Simulation summary

According to r2SCAN+rVV10, the (010) facet of Ga5As3S3 [Pmm2] has a specific surface energy of 0.7 J/m2.

According to PBEsol, Na3Al2V3O12 [Ia-3d] has a bulk modulus of 101 GPa.

According to r²SCAN, the (100) facet of Chevrel-phase MgMo3Se4 [P-1] has a specific surface energy of 0.5 J/m2.

At the r2SCAN+rVV10 level, the (221) surface of L12 Cu3Ag [Pm-3m] shows a specific surface energy of 1.7 J/m2.

According to HSE06, germanium arsenide [Cmce] has a computed lowest direct bandgap of 1.64 eV and a computed Eg^SOC of 1.54 eV. As measured, GeAs (monoclinic layered, C2/m) has a band gap of 0.8 eV (single crystal, 77 K, scanning tunnelling spectroscopy).

According to r²SCAN, SnV2O7 [Pa-3] has a density of 3.27 g/cc, a decomposition energy (negative if stable) of -8 meV per atom and a cohesion energy of 5.52 eV per atom.

According to an optimally tuned hybrid (PBE-based), Ba2ThZrO6 [P21/c] has a short-range HFX fraction αSR (tuned) of 24.3 % and a spread Ω of the Wannier function used in the optimal tuning of 1.48 Å².

At the r²SCAN level, magnesium metagermanate [C2/m] shows a bulk modulus of 133 GPa. Experiment gives MgGeO3 (ilmenite structure, R-3) a bulk modulus of 187 GPa (isothermal, pressure derivative assumed 4, static compression).